Calculated properties

Task: estimate the DFT (PBEsol) result for As1 Bi1 Rb2 Sn2 (space group P3m1, no. 156).
Answer: shear modulus (VRH average) 13.12 GPa, Hill Young's modulus E_H 33.21 GPa, C11 42.57 GPa, C12 17.68 GPa, C13 14.60 GPa and C33 35.15 GPa

Q: What does r2SCAN meta-GGA give for Ti2Ru (space group P-3m1)?
A: The atomic volume is 15.2 Å^3/atom.

Q: What does DFT-LDA give for Mo1 S3 Sr1 (space group Pm-3m, no. 221) (at 3 GPa)?
A: The atomic volume is 20.0 Å^3/atom.

Q: What does DFT (PBEsol) give for Co3 Cu2 Ni1 (space group P4mm, no. 99)?
A: The a is 2.459 Å, the c lattice constant is 10.62 Å, the theoretical density is 9.379 g/cm3, the mean nearest-neighbour (NN) spacing is 2.432 Å, the distance from copper to the closest atom in its first coordination shell is 2.459 Å and the largest Cu–ligand distance in the first coordination shell is 2.536 Å.

Q: What does BEEF-vdW give for Hf2 Sn3 Ti3 Zr1 (space group Amm2, no. 38)?
A: The DOS near E_F (about ±0.2 eV) is 0.621 states/eV per atom.

Task: estimate the WC result for Cd2Zn3S2Se3 (space group Imm2).
Answer: E_f -0.64 eV per atom

Task: estimate the r2SCAN meta-GGA result for Co2 N1 (space group Pnnm, no. 58).
Answer: elastic-constant Debye temperature T_D 545.9 K

Q: What does PBEsol+SOC give for Ce1 Pt2 Zn3 (space group P6/mmm, no. 191)?
A: The DOS near E_F (about ±0.4 eV) is 1.586 states/eV per atom, the highest spin magnetic moment among all atomic sites is 0.232 μ_B and the magnitude of the largest atomic orbital magnetic moment is 0.117 μ_B.

Task: estimate the TM result for Ba2 H1 O3 V1 (space group Immm, no. 71) (at 12 GPa).
Answer: net magnetization 0.00 μ_B/atom

Task: estimate the r2SCAN meta-GGA result for Co1 Ge2 Mn1 Y1 (space group I-4m2, no. 119).
Answer: net magnetization 0.71 μ_B/atom

Task: estimate the HSE06 hybrid DFT result for C3 W4 (space group R-3m, no. 166).
Answer: lowest optical phonon frequency at Γ (imaginary shown as negative) 73.80 cm^-1

Task: estimate the rev-vdW-DF2 result for Se4 Sn1 Te1 (space group C2/m, no. 12).
Answer: atomic volume 26.7 Å^3/atom

Q: What does DFT (PBEsol) give for LuAgO2 (space group P63/mmc) (+1.12% shear strain between [0001] and [1-100])?
A: The electron effective mass m* is 0.50 mₑ.

Q: What does MACE-MPA-0 (machine-learned potential) give for PbZnSe2 (space group Pmc21)?
A: The E_f is -0.55 eV per atom.

Q: What does r2SCAN meta-GGA give for C14H18Br2At2N2 (space group P-1, no. 2) (+1.5% uniaxial deformation along [100])?
A: The largest N–ligand distance in the first coordination shell is 1.352 Å.

Q: What does DFT-LDA give for Se3 Zr1 (space group P21/m, no. 11) ((001) plane strained biaxially by +3%)?
A: The atomic volume is 23.2 Å^3/atom.
In the lab, unstrained Se3 Zr1 (P21/m) shows a volume of 23.89 Å³/atom (diffraction).